Calculated properties

At the PET-MAD-S 1.6 (machine-learned potential) level, InGa3NSb3 (P3m1) (remark: without LO-TO splitting) shows a top zone-centre optical mode of 611 1/cm. According to r²SCAN, rhombohedral La6S12Te (R-3) has a bulk elastic modulus of 59 GPa. According to r²SCAN, monoclinic LiO2Sb (C2/c) has an average Li-site bond length (6 nearest neighbors) of 2.255 Å. According to PBEsol, triclinic Cd2Mg3Te6Zn (P1) has a V/N of 32.6 Å^3/atom. According to PET-OMat-S (machine-learned potential), tetragonal AlInS2 (I4/mcm) has a bulk elastic modulus of 31 GPa. According to GAM, rhombohedral GeSn (R-3m) (+2% (0001) biaxial strain) has a V/N of 33.4 Å^3/atom. According to r2SCAN+rVV10, monoclinic GePtS2Se (C2/m) has a lattice constant a of 14.47 Å, a b lattice parameter of 3.526 Å, a c of 9.415 Å, a density of 6.036 g/cm^3, a mean NN distance of 2.290 Å and a lattice angle β of the conventional cell of 109.7 deg. At the N12-SX level, orthorhombic Ca2SnTe3 (Immm) shows a calculated E_gap of 1.55 eV. At the r²SCAN level, CsKScInCl6 (R3) shows a V/N of 32.0 Å^3/atom. According to LAK, FeSi-type rhenium monosilicide has a V/N of 13.7 Å^3/atom. In the lab, it shows a volume of 13.61 Å³/atom (diffraction). At the r²SCAN level, lautite (AsCuS) (Pnma) shows a lowest optical phonon frequency at Γ (imaginary shown as negative) of 44.62 1/cm, a lattice thermal conductivity (κxx + κyy + κzz)/3 at 300 K of 8.705 W/m·K and an isotropic average of the lattice thermal conductivity tensor at 300 K in the absence of isotopic disorder of 8.746 W/m·K. According to r²SCAN, rhombohedral AlBN2 (R3m) (pressurized to 1.5 GPa) has a V/N of 8.2 Å^3/atom. At the r²SCAN level, Cd2ZnSe2Te (I-4m2) shows a V/N of 28.6 Å^3/atom. According to LDA, SrCu4Sb2 (R-3m) has an electronic density of states near the Fermi level (within about 0.2 eV) of 0.307 states/eV per atom. According to r²SCAN, CaAuInGa (C2/m) (at 1.5 GPa) has a lattice constant a of 10.46 Å, a b lattice parameter of 4.502 Å, a c of 7.187 Å, a density of 8.281 g/cm^3, a mean NN distance of 2.795 Å and a shortest bond length from Ga to its first coordination sphere of 2.657 Å. According to r²SCAN, B3N2P (Imm2) has an E_form of -0.60 eV atom⁻¹.